First-principles data

Compound	Space group	Case	Theory	Cell volume per atom [Å3/atom]	measured
Ga5P4Sb	I-4	-	PET-OMat-S (machine-learned potential)	22.4	-
Ba2IrCu	R3m	-	r2SCAN	35.4	-
Y3PS2	Immm, #71	-	r2SCAN	21.7	-
PdPt3Ag2Ga2	I4mm	-	PBEsol	15.0	-
TaGa2Al	I-4m2	-	PBEsol	15.4	-
MgGeSb2O8	C2/m, #12	-	HSE06	12.6	-
In5AlSb6	R3, #146	-	r2SCAN	34.1	-
MgZnSeTe	Cc, #9	-	PET-OMat-S (machine-learned potential)	28.4	-
Sn3Pb2Si3	Amm2, #38	-	r2SCAN+SOC	30.3	-
Fe5Sn	P-3m1, #164	-	PBEsol	12.4	-
VTe2	P-6m2	-	rVV10	27.4	VTe2 (C2/m): volume = 24.47 Å³/atom (diffraction)
La3As2Te	Immm	-	HISS	30.9	-
Hg4SSe2Te	P3m1, #156	-	PET-OMat-S (machine-learned potential)	31.4	-
LaPd2Ga	R-3m, #166	-	PBEsol	20.1	-
Y2Co3Ge	R-3m, #166	-	HSE12	15.3	-
Ir5Pt	P4/mmm, #123	-	SevenNet-l3i5 (machine-learned potential)	14.8	-
orthorhombic SiS2	-	-0.5% uniaxial strain along [100]	rev-vdW-DF2	24.0	unstrained SiS2 (Ibam): volume = 24.96 Å³/atom (diffraction)
SrScAgS3	Cmcm, #63	-	HSE06	21.5	-
AgLaSn	P6_3/mmc, #194	-	r2SCAN	27.2	-
Ba2CdO3	Immm	-	PBEsol	17.8	-
Ga2AlTe3	C2/m, #12	-2.4% uniaxial strain along [010]	PET-OMat-S+D3(BJ) (machine-learned potential)	29.7	-
Fe5W3	R32	-	r2SCAN+rVV10	13.0	-
h-BN	P63/mmc	+0.5% uniaxial strain along [11-20]	rev-vdW-DF2	8.9	unstrained BN (P63/mmc): volume = 9.04 Å³/atom (diffraction)
MgTe	Fm-3m	-	HSE06	26.0	MgTe (P63mc): volume = 32.42 Å³/atom (diffraction)